First-principles data

gamma-CuTi-type ZrAg, ε_biax = -0.5% in the (100) plane by DFT (LDA) -> V/N 18.8 Å³ per atom [lab value: unstrained ZrAg (P4/nmm): volume 19.85 Å³/atom (diffraction)]